Simulation summary

Within PBE, Ge2N2O (Cmc21) (uniaxial strain ε = -1.2% along [001]) is found to have a V/N of 14.1 Å³ per atom. In experiments on unstrained Ge2N2O (Cmc21), the volume is 13.68 Å³/atom (diffraction).
eta2-AlCu (C2/m) was studied in PBE, where its V/N equals 14.1 Å³ per atom. In experiments on it, the volume is 14.03 Å³/atom (diffraction).
IrNiPt2Si4 (Pm) (at a pressure of 8 GPa) was studied in MACE-MPA-0 (machine-learned potential), where its V/N equals 13.8 Å³ per atom.
Within PBEsol, AsGa2Sb (R3m) (uniaxial strain ε = +4.5% along [0001]) is found to have a V/N of 26.3 Å³ per atom.
CoFe (Pm-3m) was studied in AM05, where its V/N equals 10.9 Å³ per atom. As measured, it has a volume of 11.66 Å³/atom (diffraction).
AlInO3 (R3m) (-2.25% biaxial strain parallel to (10-10)) was studied in MACE-MPA-0 (machine-learned potential), where its V/N equals 11.0 Å³ per atom.
Within rev-vdW-DF2, MoTe4W (P-3m1) (-1% biaxial strain parallel to (0001)) is found to have a V/N of 25.0 Å³ per atom.
NbO8Ti3 (P2/m) (-1% biaxial strain parallel to (010)) was studied in PBE, where its V/N equals 10.9 Å³ per atom.
Within PBE+D3(BJ), BeHg2S2Se (I-4m2) is found to have a V/N of 22.3 Å³ per atom.
Within LDA, BrMgNZn (R3m) (at a pressure of 1.5 GPa) is found to have a V/N of 14.2 Å³ per atom.
AlAsBN (P-6m2) was studied in PBE+D3(BJ), where its V/N equals 14.9 Å³ per atom.
Within GFN1-xTB (tight binding), B2NP (P-6m2) (remark: doubtful: it relaxed to a cell whose proportions differ from the given one's by over 8%) is found to have a V/N of 11.7 Å³ per atom.
Within LDA, rubidium tin bromide (Pm-3m) is found to have a V/N of 36.8 Å³ per atom.
Within optB88-vdW, antifluorite rubidium sulfide (at a pressure of 1.5 GPa) is found to have a V/N of 36.1 Å³ per atom. When Rb2S (Fm-3m) at ambient pressure is measured, the volume is 37.31 Å³/atom (diffraction).
Within r²SCAN, In2Ni3Sb2 (C2/m) (+3% biaxial strain parallel to (001)) is found to have a V/N of 18.7 Å³ per atom.
Within PBE, GeSi2 (P-3m1) is found to have a V/N of 21.5 Å³ per atom.
Within r2SCAN+SOC, SrSc2NbO6 (R32) is found to have a V/N of 12.7 Å³ per atom.
MoN2Ti (P63/mmc) was studied in PBE, where its V/N equals 9.9 Å³ per atom.
Within PBE, Cu3Au-type Cu3Pt is found to have a V/N of 12.9 Å³ per atom.
Within SevenNet-l3i5 (machine-learned potential), TiMo2C3 (P-6m2) (+4.5% biaxial strain in the (0001) plane) is found to have a V/N of 11.2 Å³ per atom.
Al4Co2MoW (Pmm2) was studied in PET-OMat-S (machine-learned potential) (remark: not the ground state), where its V/N equals 13.9 Å³ per atom.
IrPtSi2 (P21/m) (-0.75% biaxial strain parallel to (100)) was studied in PBEsol, where its V/N equals 14.4 Å³ per atom.
Ag3In (P-3m1) (-1.2% biaxial strain parallel to (0001)) was studied in PET-OMat-S (machine-learned potential), where its V/N equals 19.1 Å³ per atom. In experiments on unstrained Ag3In (Pm-3m), the volume is 17.79 Å³/atom (diffraction).
Within PBE, GeO4Si (P21) (+1.5% biaxial strain parallel to (001)) is found to have a V/N of 15.9 Å³ per atom.